Simulation summary

At the PBEsol level, Li2Ga2SiS6 (Cc, no. 9) shows a volume of 20 Å³ per atom. At the PBEsol level, LaCrS3 (R-3) shows a volume of 19 Å³ per atom. According to HSE06+D3(BJ), CCl2OS (P2_1/c, no. 14) has a volume of 22 Å³ per atom. Experimentally, it has a volume of 22.16 Å³/atom (130 K, diffraction). According to PBEsol, Mo2Ag2CuAl3 (P4mm, no. 99) has a volume of 15 Å³ per atom. According to vdW-DF-cx, SrMg6Al2 (P4/mmm, no. 123) (-0.75% isotropic strain within the (001) plane) has a volume of 24 Å³ per atom. According to PET-OMat-S+D3(BJ) (machine-learned potential), ordered In0.8Al0.2N (Cm, no. 8) (-1.5% isotropic strain within the (001) plane) has a volume of 14 Å³ per atom. According to r2SCAN, Hf3As4 (C2/m, no. 12) has a volume of 22 Å³ per atom. At the r2SCAN level, VAu (P4/mmm) (remark: not the ground state; doubtful) shows a volume of 15 Å³ per atom. At the HSE06+D3(BJ) level, C17H22O5S (P1, no. 1) (external pressure of 1.5 GPa) shows a volume of 8 Å³ per atom. When C17H22O5S (P1) at ambient pressure is measured, the volume is 9.11 Å³/atom (100 K, diffraction). According to PBEsol, TaCu6Al5 (Cmmm, no. 65) has a volume of 13 Å³ per atom. According to r2SCAN, NdPt2SiGe (I4mm, no. 107) (remark: doubtful: the cell isn't fully relaxed) has a volume of 18 Å³ per atom. According to rVV10, C5H5Cl3Ti (P2_1/m, no. 11) (external pressure of 1.5 GPa) has a volume of 13 Å³ per atom. Experiment gives C5H5Cl3Ti (P21/m) at ambient pressure a volume of 14.71 Å³/atom (296 K, diffraction).